* SrCuO2 (Cmcm): r²SCAN slope of ω(P) for the highest-energy phonon 4.2 cm-1/GPa, mode Grüneisen parameter γ of the highest optical phonon 0.68, minimum of −∂ln ωi/∂ln V over modes with ωi ≥ 50 cm-1 -1.6, B0 91 GPa
* C15 Co2Y: r²SCAN slope of ω(P) for the highest-energy phonon 5.6 cm-1/GPa, mode Grüneisen parameter γ of the highest optical phonon 2.66, minimum of −∂ln ωi/∂ln V over modes with ωi ≥ 50 cm-1 0.57, B0 117 GPa
* C15 Mo2Hf: r²SCAN slope of ω(P) for the highest-energy phonon 3.4 cm-1/GPa, mode Grüneisen parameter γ of the highest optical phonon 2.09, minimum of −∂ln ωi/∂ln V over modes with ωi ≥ 50 cm-1 0.27, B0 205 GPa
* monoclinic SnCu2AgF8 (C2/m, no. 12): r²SCAN slope of ω(P) for the highest-energy phonon 1.8 cm-1/GPa, mode Grüneisen parameter γ of the highest optical phonon 0.15, minimum of −∂ln ωi/∂ln V over modes with ωi ≥ 50 cm-1 -0.9, B0 42 GPa
* tetragonal ZnNa2Ge2Se6 (I4/mcm, no. 140): r2SCAN+rVV10 slope of ω(P) for the highest-energy phonon 2.5 cm-1/GPa, mode Grüneisen parameter γ of the highest optical phonon 0.17, minimum of −∂ln ωi/∂ln V over modes with ωi ≥ 50 cm-1 0.0, B0 21 GPa
* tetragonal Mn3GeC (I4/mcm, no. 140): r²SCAN slope of ω(P) for the highest-energy phonon 8.2 cm-1/GPa, mode Grüneisen parameter γ of the highest optical phonon 1.73, minimum of −∂ln ωi/∂ln V over modes with ωi ≥ 50 cm-1 0.66, B0 141 GPa
* rhombohedral Zn2TeSe (R3m, no. 160): r2SCAN+rVV10 slope of ω(P) for the highest-energy phonon 6.0 cm-1/GPa, mode Grüneisen parameter γ of the highest optical phonon 1.64, minimum of −∂ln ωi/∂ln V over modes with ωi ≥ 50 cm-1 0.6, B0 58 GPa
* rock-salt VN (Fm-3m, no. 225): r²SCAN (remark: In frozen waves, with the same functional and other k-points, the mode nearest to the one at 429 cm⁻¹ lies at 456, so that frequency is doubtful) slope of ω(P) for the highest-energy phonon 3.2 cm-1/GPa, mode Grüneisen parameter γ of the highest optical phonon 1.98, minimum of −∂ln ωi/∂ln V over modes with ωi ≥ 50 cm-1 1.98, B0 270 GPa; vs expt.: VN (Fm-3m): bulk modulus = 268 GPa (single crystal, film, Voigt-Reuss-Hill average of measured single-crystal elastic constants)